Calculated properties

## ScBe2 [Fd-3m]
r²SCAN results
K_0: 93 GPa

## orthorhombic antimony triselenide
r2SCAN+rVV10 results
K_0: 27 GPa
lab value: bulk modulus 30 GPa (powder, pressure-volume equation of state)

## LuCuSb2 [P4/nmm]
r²SCAN results
K_0: 78 GPa

## EuMgPd [Pnma]
GGA-PBE results
K_0: 50 GPa

## Cs3PdAuO4 [P1]
r2SCAN+rVV10 results
K_0: 28 GPa

## K2MgBr4 [Cmmm]
r2SCAN+rVV10 results
K_0: 15 GPa

## WMoNi4Ir2 [P4/mmm]
r²SCAN results
K_0: 290 GPa

## TlAuS [Pnma]
r2SCAN+rVV10 results
K_0: 44 GPa